Simulation summary

Task: estimate the r2SCAN meta-GGA result for Ti10Cd2PbB16 in P3m1.
Answer: atomic volume 10.6 Å^3/atom

Task: estimate the DFT (PBEsol) result for TiWRe2 in Fm-3m.
Answer: atomic volume 14.9 Å^3/atom

Task: estimate the r2SCAN meta-GGA result for WC-type hafnium monosulfide.
Answer: atomic volume 17.1 Å^3/atom

Q: What does r2SCAN meta-GGA give for Ca2Y2HfCO2N2 in R3m?
A: The atomic volume is 14.0 Å^3/atom.

Q: What does r2SCAN meta-GGA give for LiClO4 in Pnma?
A: The atomic volume is 11.8 Å^3/atom.
Experiment gives it a volume of 12.05 Å³/atom (diffraction).

Task: estimate the r2SCAN meta-GGA result for K2InIO6 in Fm-3m.
Answer: atomic volume 13.1 Å^3/atom

Q: What does HSE06 hybrid DFT give for Tl2GeO3 in P21 (no spin)?
A: The atomic volume is 19.6 Å^3/atom.

Task: estimate the r2SCAN meta-GGA result for YMg5 in P21/m.
Answer: atomic volume 24.2 Å^3/atom

Q: What does r²SCAN+rVV10 give for Al4Sb2Te2Se in Cc?
A: The atomic volume is 29.8 Å^3/atom.

Task: estimate the r2SCAN meta-GGA result for CaPd2Zn4 in P42/mnm.
Answer: atomic volume 16.8 Å^3/atom

Q: What does r2SCAN meta-GGA give for ScTi5N4 in Pmmm?
A: The atomic volume is 11.8 Å^3/atom.

Task: estimate the r2SCAN meta-GGA result for CoReN2 in P-6m2.
Answer: atomic volume 10.8 Å^3/atom

Task: estimate the r²SCAN+rVV10 result for GeNbVTe4 in P21.
Answer: atomic volume 25.8 Å^3/atom

Q: What does r2SCAN meta-GGA give for Ga4GeBiAs2 in Pmm2?
A: The atomic volume is 24.8 Å^3/atom.

Q: What does r²SCAN+rVV10 give for ordered Ge0.25Si0.75 in P-3m1?
A: The atomic volume is 20.7 Å^3/atom.

Task: estimate the r²SCAN+U+rVV10 result for LaCu2O4 in C2/c.
Answer: atomic volume 11.9 Å^3/atom

Q: What does r2SCAN meta-GGA give for TiTaFeCoAs2 in Pmn21?
A: The atomic volume is 14.8 Å^3/atom.

Q: What does r2SCAN meta-GGA give for Mg3C4H4I6 in P-3?
A: The atomic volume is 23.4 Å^3/atom.

Task: estimate the r²SCAN+rVV10 result for MnHfVO8 in P-1.
Answer: atomic volume 15.9 Å^3/atom

Task: estimate the r²SCAN+rVV10 result for Mg2HfTiN4 in C2.
Answer: atomic volume 10.5 Å^3/atom

Q: What does r2SCAN meta-GGA give for Li3Ti3V5Co8Si8 in Pmm2?
A: The atomic volume is 12.4 Å^3/atom.

Task: estimate the r²SCAN+rVV10 result for Li5InTe3 in Pnma.
Answer: atomic volume 23.4 Å^3/atom

Q: What does HSEsol give for AgHgVO4 in C2/c?
A: The atomic volume is 14.4 Å^3/atom.
Experimentally, AgHgVO4 (C2) has a volume of 14.04 Å³/atom (293 K, diffraction).

Task: estimate the r2SCAN meta-GGA result for Hf2TaC2Te in P63/mmc.
Answer: atomic volume 15.2 Å^3/atom

Q: What does r2SCAN meta-GGA give for NaLa7Ru3Rh4Si5 in Imm2?
A: The atomic volume is 23.3 Å^3/atom.

Task: estimate the r2SCAN meta-GGA result for NaTaN2 in R-3m.
Answer: atomic volume 11.9 Å^3/atom

Task: estimate the r²SCAN+rVV10 result for Y3GeTe2 in Immm.
Answer: atomic volume 28.0 Å^3/atom

Task: estimate the r2SCAN meta-GGA result for FeRh2Pd in P4/mmm.
Answer: atomic volume 13.8 Å^3/atom

Q: What does r²SCAN+rVV10 give for wurtzite MgTe in P63mc?
A: The atomic volume is 33.4 Å^3/atom.
When it is measured, the volume is 33.00 Å³/atom (diffraction).

Task: estimate the r2SCAN meta-GGA result for Mn2Co2RhSb2 in P-4m2.
Answer: atomic volume 15.8 Å^3/atom

Q: What does r2SCAN meta-GGA give for BaPtO3 in P63/mmc?
A: The atomic volume is 14.1 Å^3/atom.

Task: estimate the r2SCAN meta-GGA result for Cu3Al in I4/mmm (treated as non-magnetic).
Answer: atomic volume 12.0 Å^3/atom